DFT results

At the r²SCAN+D3(BJ)-ATM level, Hf2NbSe2Te4 in P3m1 (+1% uniaxial strain along [11-20]) shows a volume of 28 Å3/atom. According to PET-OMat-S (machine-learned potential), Sr2Au2ZnSi5 in Amm2, no. 38 has a volume of 20 Å3/atom. According to DFT-PBEsol, Mo5Al in P2/m has a volume of 15 Å3/atom. At the PET-MAD-S 1.6 (machine-learned potential) level, Mo3Al2Si4 in C2, no. 5 shows a volume of 14 Å3/atom. At the DFT (r2SCAN) level, Ga2AlB2Sb5 in R3m, no. 160 shows a volume of 25 Å3/atom. At the DFT-PBEsol level, Ca2BiBr in R-3m, no. 166 shows a volume of 32 Å3/atom. At the DFT-PBEsol level, LaAu2ZnGa2 in P-3m1, no. 164 shows a volume of 19 Å3/atom. According to vdW-DF2, BeZnTe2 in Pmn21, no. 31 has a volume of 28 Å3/atom. According to GFN1-xTB (tight binding), RuO2 in Pa-3 has a volume of 10 Å3/atom. In the lab, RuO2 (P42/mnm) shows a volume of 10.45 Å³/atom (diffraction). According to DFT (r2SCAN), CrCo3 in Pm-3m, no. 221 has a volume of 10 Å3/atom. At the optB88-vdW level, CdMgS2 in Pmn21 (-2.4% uniaxial strain along [001]) shows a volume of 24 Å3/atom. At the DFT (r2SCAN) level, HfZr2N in C2, no. 5 shows a volume of 18 Å3/atom. According to DFT (r2SCAN), Na6TePo2 in Immm, no. 71 has a volume of 34 Å3/atom. According to DFT (r2SCAN), MgLaLuSiO6 in R3 has a volume of 11 Å3/atom. According to rigid-ion Morse (force field), Sc4TiO8 in C2/m, no. 12 (-1.5% biaxial strain in the (010) plane) (remark: doubtful: it relaxed to a cell whose proportions differ from the given one's by over 8%) has a volume of 13 Å3/atom. According to DFT (r2SCAN), Ti6PtAl in Pm-3, no. 200 has a volume of 16 Å3/atom.